Simulation summary

crystal  symmetry  case  functional  remark  magnetic moment [μB/atom]  experiment
Co1 Fe2 Ni3 Pt2  Pmmm  -  DFT (r2SCAN)  -  1.4  -
Ti3Cu4  I4/mmm  +2.4% biaxial strain in the (001) plane  LDA (VWN)  doubtful: the smearing may have much effect on the result  0.0  -
Cl6 Cs1 Ni1 Rh1  P-31m  +4.5% shear strain between [11-20] and [1-100]  hybrid DFT (HSE06)  -  0.2  -
Co3 Nb2 Sn2  R3m  -  DFT (PBEsol)  -  0.3  -
Fe6 Ge1 In1  P4/mmm  +3% shear strain between [110] and [001]  hybrid DFT (HSE06)  doubtful: it relaxed to a cell whose proportions differ from the given one's by over 8%  2.2  -
Co5 Ir2 Pt3  P3m1  -  vdW-DF-cx  -  0.9  -
H1 Ho1 S1  P-6m2  -  WC  -  1.3  -
strontium iron niobate (Sr2FeNbO6)  Fm-3m  -  DFT (r2SCAN)  -  0.5  -
L12 VPt3  -  -  r²SCAN-L  -  0.3  saturation moment per atom = 0.025 μB (4.2 K, high-field magnetization to 150 kOe)
CdNi2  Pnma  -  DFT (r2SCAN)  -  0.1  -
Co1 Cu1 Ti1  I4mm  at 5 GPa  DFT (PBEsol)  -  0.1  -
Se4 Ti3  C2/m  at 6 GPa  DFT (r2SCAN)  -  0.1  -